Computed values

crystal	space group	case	experiment	theory	volume [Å3/atom]
CaF$_{2}$ (calcium fluoride)	Fm-3m, #225	biaxial ε$_{∥}$ = +0.5%, (111) plane	unstrained CaF2 (Fm-3m): volume = 13.58 Å³/atom (diffraction)	LDA	12.7
BaNaNbO$_{6}$Zr	F-43m, #216	-	-	LDA	13.3
M'-lutetium tantalate	-	-	volume = 11.92 Å³/atom (diffraction)	PBEsol	11.8
HfO2	Pca21	-1.6% uniaxial strain along [010]	unstrained HfO2 (P21/c): volume = 11.53 Å³/atom (diffraction)	PBE	11.2
NiAg3In8	C2	+0.5% uniaxial strain along [001]	-	PET-OMat-S (machine-learned potential)	22.2
cubic perovskite potassium magnesium fluoride	Pm-3m, #221	biaxial ε$_{∥}$ = +0.5%, (110) plane	unstrained KMgF3 (Pm-3m): volume = 12.67 Å³/atom (diffraction)	SevenNet-l3i5+D3(BJ) (machine-learned potential)	13.0
marcasite-type ruthenium diarsenide	Pnnm, #58	-	volume = 16.61 Å³/atom (diffraction)	PBEsol	16.6
Cd4SSe2Te	P3m1	-	-	PBE	30.4
cubic NaTaO3	Pm-3m	at 4 GPa	NaTaO3 (Pm-3m) at ambient pressure: volume = 12.15 Å³/atom (diffraction)	MACE-MPA-0 (machine-learned potential)	12.4
Cr$_{4}$Li$_{3}$O$_{8}$	R-3m, #166	-	-	PBE+U	9.8
GaInN$_{2}$	R-3m, #166	pressure: 4 GPa	-	GFN1-xTB (tight binding)	12.2
GaAlO3	Cm	-2.4% biaxial strain in the (100) plane	-	MACE-MPA-0 (machine-learned potential)	10.1
ZnGa$_{2}$Se$_{4}$ (zinc gallium selenide)	Aem2, #39	-	-	PET-OMat-S (machine-learned potential)	25.2
Ba2PCl	R-3m	-0.8% uniaxial strain along [11-20]	unstrained Ba2PCl (R-3m): volume = 35.15 Å³/atom (diffraction)	PET-OMat-S (machine-learned potential)	36.3
Eu2OTe	R-3m	+0.8% uniaxial strain along [11-20]	-	MACE-MPA-0 (machine-learned potential)	24.0
AgMo	Cmmm, #65	biaxial ε$_{∥}$ = +1.6%, (001) plane	-	PBEsol	16.0
HfN$_{2}$W	P-6m2, #187	-3% uniaxial strain parallel to [1-100]	-	PBEsol	10.7
La8Te	P-62m	+4.5% biaxial strain in the (11-20) plane	-	PET-OMat-S (machine-learned potential)	38.0
PtSTe	R3m, #160	-	-	r²SCAN+rVV10	21.9
NiSi$_{2}$ (nickel disilicide)	Fm-3m, #225	pressure: 4.5 GPa	NiSi2 (Fm-3m) at ambient pressure: volume = 13.17 Å³/atom (diffraction)	r2SCAN	12.8
Ge$_{7}$Pb	P3m1, #156	-	-	GFN1-xTB (tight binding)	26.2
Gd2VC4	Ibam	-	-	PBE+U	14.1
β-SbO2	C2/c	+1.6% uniaxial strain along [001]	unstrained SbO2 (C2/c): volume = 12.66 Å³/atom (diffraction)	PBEsol	12.9
GaInS$_{2}$	P6$_{3}$mc, #186	-	-	PBE+D3	24.2